DFT results

DFT (PBEsol) gives AlAs2Ga [P3m1] (in the GaAlP2 lattice) a lowest ω_opt(Γ) (< 0 if imaginary) of 37.39 1/cm.

Experimentally, TiZn3 (Pm-3m) has a volume of 15.20 Å³/atom (diffraction). optB88-vdW gives Cu3Au-type TiZn3 a volume per atom of 15.2 Å^3/atom.

revPBE gives Mg2S3SeZn2 [P3m1] an electron effective mass of 0.20 m_0.

MACE-MPA-0+D3(BJ) (machine-learned potential) predicts that HfO8Ti2Zr [Pm] has a volume per atom of 10.9 Å^3/atom.

CHGNet 0.3.0 (machine-learned potential) gives MnNaSb [P4/nmm] (+1% [110] uniaxial strain) a volume per atom of 24.3 Å^3/atom.

LAK predicts that Au2BiO4Sc [P-3m1] (ε_biax = -1.5% in the (0001) plane) has a computed band-gap energy of 1.78 eV.

MACE-MPA-0 (machine-learned potential) gives Sn2ZrTiO6 [P4mm] (remark: doubtful: it relaxed to a cell whose proportions differ from the given one's by over 8%) a ΔH_f of -2.48 eV atom⁻¹.

DFT (PBE) predicts that a 2D sheet of SSeV has a net magnetic moment μ of 0.33 Bohr magnetons per atom.

DFT (PBEsol) predicts that NbNiAl2 [I-4m2] (+3% biaxial strain in the (001) plane) has a cell length a of 3.887 Å, a length of lattice vector c of 7.814 Å, a mass density of 5.784 g/cm^3, an avg. NN distance r_NN of 2.748 Å, a d_min(Ni–first shell) of 2.748 Å and a longest Ni–neighbour distance in the first coordination sphere of 2.756 Å.

DFT (PBE) gives GaGeO6Ta [P4_2nm] (under an applied pressure of 7.5 GPa) a cell length a of 4.570 Å, a length of lattice vector c of 8.945 Å, a mass density of 7.455 g/cm^3, an avg. NN distance r_NN of 1.915 Å and an average nearest-neighbor distance at the 6-coordinate Ge site of 1.902 Å.

When unstrained FePt3 (Pm-3m) is measured, the volume is 14.42 Å³/atom (diffraction). EAM (force field) gives FePt3 [P4/mmm] (ε_biax = +1.5% in the (001) plane) a volume per atom of 14.0 Å^3/atom.

DFT-LDA predicts that TaMn6Al3As3 [P-6m2] (remark: doubtful: it includes the strain energy of another functional's geometry) has a ΔH_f of -0.18 eV atom⁻¹.